Calculated properties

Experiment gives CuAlO2 (R-3m) a volume of 10.04 Å³/atom (diffraction).
Task: estimate the r2SCANh result for delafossite copper aluminum dioxide (R-3m).
Answer: volume 9.8 Å³/atom

Task: estimate the r2SCAN meta-GGA result for MnNiAl2 (P4/mmm).
Answer: volume 12.7 Å³/atom

Task: estimate the r2SCAN+rVV10 result for H2Xe (I4/mmm).
Answer: volume 30.8 Å³/atom

Q: What does r2SCAN+rVV10 give for aluminium orthovanadate (R-3)?
A: The volume is 11.7 Å³/atom.

Task: estimate the r2SCAN meta-GGA result for Bi₂Se₂S (Pnma).
Answer: volume 28.8 Å³/atom

Q: What does HSE06 hybrid DFT give for Si₇P₈ (P2₁/m)?
A: The volume is 24.8 Å³/atom.

Q: What does r2SCAN meta-GGA give for Rb₃ReO₅ (P2₁)?
A: The volume is 20.2 Å³/atom.

Q: What does r2SCAN meta-GGA give for CaSi₇As₂ (Amm2)?
A: The volume is 21.5 Å³/atom.

Task: estimate the r2SCAN+U result for PbCoSiO₄ (P6₃).
Answer: volume 14.6 Å³/atom

Q: What does r2SCAN meta-GGA give for ordered Mg₀.₅Zn₀.₅F₂ (Cmmm)?
A: The volume is 11.2 Å³/atom.

Q: What does r2SCAN+U give for K₂Cu₂(SeO₃)₃ (C2/m)?
A: The volume is 14.4 Å³/atom.

Task: estimate the r2SCAN meta-GGA result for CsHgGaSe₃ (C2/c).
Answer: volume 31.6 Å³/atom

Q: What does r2SCAN+rVV10 give for Mo₂Tc (I4/mmm)?
A: The volume is 15.1 Å³/atom.

Task: estimate the r2SCAN+rVV10 result for Cd₃Si₂As₂Te₄ (I-42d).
Answer: volume 28.8 Å³/atom

Experiment gives CdV2O6 (C2/m) a volume of 12.01 Å³/atom (diffraction).
Task: estimate the r2SCAN meta-GGA result for cadmium metavanadate (C2/m).
Answer: volume 13.6 Å³/atom

Q: What does r2SCAN meta-GGA give for Hf2TlC (R-3m)?
A: The volume is 17.7 Å³/atom.